Calculated properties

rMS-RPBEl run on TiAlB4 (space group P6/mmm), -1.5% (11-20) biaxial strain finished: density of states within about 0.4 eV of the Fermi energy = 0.192 states/eV per atom
WC run on LaCoIn4 (space group Cmcm) finished: density of states within about 0.4 eV of the Fermi energy = 0.555 states/eV per atom
r2SCAN+rVV10 run on RhSeBr (space group P3m1) finished: second-order elastic constant C33 = 30.30 GPa, second-order elastic constant C44 = 8.92 GPa, νH = 0.281
r2SCAN run on TiPt5P (space group P4/mmm) finished: density of states within about 0.2 eV of the Fermi energy = 0.570 states/eV per atom
HSE06 run on CsLiZnTe2 (space group I-4m2) (remark: doubtful: it includes the strain energy of another functional's geometry) finished: formation energy per atom = -1.02 eV atom⁻¹
r2SCAN run on AuLi2 (space group Immm) finished: density of states within about 0.2 eV of the Fermi energy = 0.258 states/eV per atom, average Fermi velocity = 8.449 10⁵ m/s
r2SCAN run on Ni6AgAl2 (space group Fmmm) finished: density of states within about 0.2 eV of the Fermi energy = 0.800 states/eV per atom
PBEsol run on Cs4CrSiBr12 (space group R-3m) finished: mean atomic volume = 32.6 Å3/atom
rMS-RPBEl run on LaIr2AsSi (space group I4mm) finished: density of states within about 0.2 eV of the Fermi energy = 0.355 states/eV per atom
PBEsol run on CoNi5Cu4 (space group P4/mmm) finished: a-axis length = 2.470 angstrom, c-axis length = 17.57 angstrom, density = 9.402 g/cm³, mean distance to the closest neighbouring atom = 2.456 angstrom, distance from nickel to the closest atom in its first coordination shell = 2.424 angstrom, maximum first-shell bond length around nickel = 2.508 angstrom
r2SCAN run on Y3Co3Sn (space group Cmcm) (remark: doubtful: two programs disagree under PBEsol) finished: magnetic moment per atom = 0.34 μB per atom
evGW@r2SCAN run on Sr2CuO2I (space group R-3m) finished: computed minimum vertical band gap = 4.924 eV
PBEsol run on GaAl2BP4 (space group Imm2) finished: density of states within about 0.2 eV of the Fermi energy = 0.309 states/eV per atom
vdW-DF-C09 run on CoAlGe (space group Pnma) finished: density of states within about 0.4 eV of the Fermi energy = 0.527 states/eV per atom
SG4 run on Mo2ZrS3Te3 (space group P3m1) (remark: doubtful) finished: density of states within about 0.2 eV of the Fermi energy = 0.358 states/eV per atom
PBEsol run on NaLiBa2Nb4O12 (space group I4/mmm), under 3 GPa finished: mean atomic volume = 12.7 Å3/atom
r2SCAN+rVV10 run on C3H5N3O8 (space group Cmc21), -1.5% (001) biaxial strain finished: mean atomic volume = 9.5 Å3/atom; vs observed: unstrained C3H5N3O8 (Cmc21): volume = 10.48 Å³/atom (293 K, diffraction)
PET-OMat-S (machine-learned potential) run on Ti4NiAl5 (space group P4/mmm) finished: compression modulus = 116 GPa
PBEsol run on Fe5Co6Ga (space group Cmmm) finished: mean atomic volume = 11.1 Å3/atom
HSE06 run on Sn7C (space group Pmm2) finished: computed band gap = 0.00 eV
HSE06 run on Cu2ScInS4 (space group P2221) finished: computed band gap = 2.15 eV
PBE0 run on Cs3H2F (space group I4/mmm) finished: computed minimum vertical band gap = 4.379 eV, optical transition energy (median) = 12.63 eV
HSE06+D3 run on CSe2 (space group Cmce), under 0.5 GPa finished: computed minimum vertical band gap = 2.934 eV
r2SCAN run on LiAgCrO4 (space group I-4), +3.6% strain applied along the [001] axis finished: lowest photon energy hν with α ≥ 10 μm⁻¹ = 1.995 eV, reflectivity at 589 nm = 29.59 %, refractive index at 589 nm = 3.174, extinction coefficient κ (λ = 589 nm) = 0.780, refractive index at 193 nm = 1.795, extinction coefficient κ (λ = 193 nm) = 0.948
PBEsol run on TaW3C2N2 (space group Cm), -0.8% uniaxial strain along [001] finished: density of states within about 0.2 eV of the Fermi energy = 0.214 states/eV per atom, strain energy = 1.373 meV atom⁻¹, uniaxial stress (+ tensile, − compressive) = -5.334 GPa
HSE06 run on In2GaP2As (space group Cm) finished: electron effective mass = 0.08 mₑ
PBEsol run on V2PtPdGa2 (space group P-6m2) (remark: not the ground state; doubtful) finished: mean atomic volume = 14.0 Å3/atom
r2SCAN run on TaNb3As2P2 (space group Cm), +2.25% biaxial strain in the (001) plane, other dimensions held finished: mean distance to the closest neighbouring atom = 2.588 angstrom, distance from phosphorus to the closest atom in its first coordination shell = 2.553 angstrom, maximum first-shell bond length around phosphorus = 2.605 angstrom
rMS-RPBEl run on MoNi2Ga (space group P4/mmm) finished: density of states within about 0.2 eV of the Fermi energy = 0.798 states/eV per atom, average Fermi velocity = 3.823 10⁵ m/s
r2SCAN run on TiNi5 (space group P63/mmc) finished: mean atomic volume = 11.4 Å3/atom
HSE06 run on MgZrCu (space group P4/nmm) (remark: without LO-TO splitting) finished: highest optical phonon frequency at Γ = 246 1/cm
MACE-MPA-0 (machine-learned potential) run on Co2CuPtTi2Si6 (space group Pm) (remark: doubtful: the cell's symmetry or starting geometry may have kept it from a lower structure) finished: mean atomic volume = 15.1 Å3/atom